Computed values

WReS4 in P2_1/m (at 3 GPa) was studied in r²SCAN+D3(BJ), where its near-Fermi-level density of states (DOS, window half-width ≈ 0.4 eV) equals 0.305 states/eV per atom.
CdFeOS in R3m was studied in WC, where its calculated E_gap equals 0.00 eV.
Within rVV10, CuGeO2 in P4/nmm is found to have a cell volume per atom of 13.9 Å^3/atom.
Within PBEsol, half-Heusler YPtSb (+2% biaxial strain in the (001) plane, other dimensions held) is found to have a nearest-neighbor distance averaged over all atoms of 2.865 angstrom, a shortest center-to-vertex distance in the Sb coordination polyhedron of 2.865 angstrom and a longest Sb bond length in the first coordination shell of 2.865 angstrom.
SnO2 in P3221 was studied in PBEsol (remark: doubtful), where its hole effective mass (harmonic mean over directions) equals 6.994 mₑ.
Within PBEsol, Pt2Ni2GeSi3 in Pm is found to have a near-Fermi-level density of states (DOS, window half-width ≈ 0.2 eV) of 0.281 states/eV per atom.
Cd2Ta2O7 in Fd-3m (+1.5% biaxial strain in the (110) plane) was studied in PBEsol, where its cell volume per atom equals 13.0 Å^3/atom. Measurements on unstrained Cd2Ta2O7 (Fd-3m) find a volume of 12.71 Å³/atom (diffraction).
LaAsIn2O6 in P-3m1 was studied in MACE-MPA-0+D3(BJ) (machine-learned potential), where its lowest optical phonon frequency at Γ (imaginary shown as negative) equals -276.8 cm⁻¹.
ordered Ga0.75Al0.25As0.75Sb0.25 in Cm (+1.6% uniaxial strain along [001]) was studied in PBEsol (remark: doubtful: the gap is so narrow that the bands may be inverted), where its CBM effective mass equals 0.04 mₑ.
Ca2OsH6 in Fm-3m was studied in GW (G0W0@PBE), where its calculated E_gap equals 4.25 eV.
α-HGaO2 was studied in LDA, where its calculated E_gap equals 3.56 eV. Experimentally, HGaO2 (α, orthorhombic, Pnma) has an optical gap of 5.27 eV (direct allowed, sol-gel film on quartz annealed at 300 C, UV-VIS absorption).
Mg4ZrN4 in P-43m was studied in GW (G0W0@PBE), where its calculated minimum direct band gap equals 3.852 eV.
Within PBE+D3, ordered In0.5Al0.5As0.5Sb0.5 in Pm (+2.25% uniaxial strain along [100], other dimensions held) is found to have an E_strain of 4.191 meV per atom and a uniaxial stress (tension positive) of 1.996 GPa.
Within r²SCAN+SOC, ThAl4C4 in I4/m (remark: doubtful: the gap is so narrow that the bands may be crossed or inverted) is found to have a calculated minimum direct band gap of 0.586 eV.
CoNi3Si8 in Pm-3m (+1.6% biaxial strain in the (110) plane) was studied in SevenNet-0 (machine-learned potential), where its E_strain equals 2.615 meV per atom and its mean in-plane stress σ∥ (positive = tensile) equals 2.004 GPa.
MnSe in F-43m (spins alternating (001) planes) was studied in LDA (remark: doubtful), where its cell volume per atom equals 21.5 Å^3/atom. In the lab, MnSe (F-43m) shows a volume of 24.64 Å³/atom (diffraction).